First-principles data

According to PET-OMAD-S (machine-learned potential), tetragonal Ta6AgAu (No. 123) has a V/N of 17.4 Å³ per atom. According to WC, tetragonal Ba2Ca2Sb2Se (No. 139) has a V/N of 36.0 Å³ per atom. At the PBEsol level, orthorhombic Cu2ZnSiSe4 (No. 31) (P = 2 GPa) shows a V/N of 20.3 Å³ per atom. At the PET-OMat-S+D3(BJ) (machine-learned potential) level, triclinic C3H6N8 (No. 2) shows a V/N of 8.7 Å³ per atom. As measured, it has a volume of 8.57 Å³/atom (150 K, diffraction). At the PET-OMat-S (machine-learned potential) level, tetragonal CrPt4NiP (No. 123) shows a V/N of 14.6 Å³ per atom. According to LDA, monoclinic In3Ga4AlSb8 (No. 6) has a V/N of 30.0 Å³ per atom. According to r²SCAN, hexagonal NaNbSe2 (No. 187) has a V/N of 20.6 Å³ per atom. Experimentally, NaNbSe2 (P63/mmc) has a volume of 20.10 Å³/atom (diffraction). At the r²SCAN level, hexagonal CsPbCO3H (No. 187) (P = 1.5 GPa) shows a V/N of 17.4 Å³ per atom. According to rev-vdW-DF2, trigonal Ti3STe5 (No. 156) (under biaxial strain of +2% in the (0001) plane) has a V/N of 25.9 Å³ per atom. According to HSE06, rhombohedral CuGaSi2O6 (No. 146) has a V/N of 8.9 Å³ per atom. At the r²SCAN level, Cu2CaSiTe4 (I-42m) shows a V/N of 29.6 Å³ per atom. At the optB88-vdW level, trigonal Sn3Se2Te (No. 164) shows a V/N of 30.4 Å³ per atom. At the r²SCAN level, orthorhombic TaRh2 (No. 65) (under biaxial strain of +0.75% in the (100) plane) shows a V/N of 15.0 Å³ per atom. At the PBEsol level, rhombohedral AgNi8In3 (No. 160) (P = 10 GPa) shows a V/N of 12.5 Å³ per atom. At the PET-OMat-S (machine-learned potential) level, tetragonal MnPd3Ni12 (No. 123) shows a V/N of 11.8 Å³ per atom. According to PBEsol, hexagonal MnNi5 (No. 189) has a V/N of 10.7 Å³ per atom. At the PBEsol level, monoclinic Ta3RhCo4Ir4 (No. 10) shows a V/N of 13.3 Å³ per atom. According to optB86b-vdW, trigonal PtCu2Al3 (No. 164) has a V/N of 13.6 Å³ per atom. According to PBEsol, monoclinic Sn2Ge5Se3Te4 (No. 8) (under biaxial strain of +3% in the (100) plane) has a V/N of 27.9 Å³ per atom. According to PET-MAD-S 1.6+D3(BJ) (machine-learned potential), B-type Y2O3 has a V/N of 13.6 Å³ per atom. In the lab, Y2O3 (Ia-3) shows a volume of 14.87 Å³/atom (diffraction). At the r²SCAN level, trigonal NiPb4 (No. 152) shows a V/N of 26.0 Å³ per atom. At the LDA level, trigonal ordered Ga0.5Al0.5As (No. 156) shows a V/N of 22.4 Å³ per atom. At the r²SCAN level, monoclinic Cd3SnSi2O8 (No. 12) shows a V/N of 13.9 Å³ per atom. According to PBEsol, tetragonal MgRuCo2C (No. 123) (under biaxial strain of -3% in the (001) plane) has a V/N of 10.8 Å³ per atom.